DFT results

1. α-uranium disilicide: r²SCAN U spin moment 2.11 μ_B
2. cubic urania: MS2 U spin moment 1.61 μ_B; vs experiment: ordered moment 1.82 μB (for U, neutron diffraction)
3. tetragonal triuranium silicide: rev-vdW-DF2 U spin moment 0.00 μ_B
4. UO (Fm-3m): r2SCAN+D4 U spin moment 1.68 μ_B
5. rocksalt uranium mononitride: HSE U spin moment 1.77 μ_B; vs experiment: ordered moment 0.75 μB (rocksalt, for U, neutron diffraction)
6. uranium trisilicide (USi3) (Pm-3m, cubic): revTPSS U spin moment 0.00 μ_B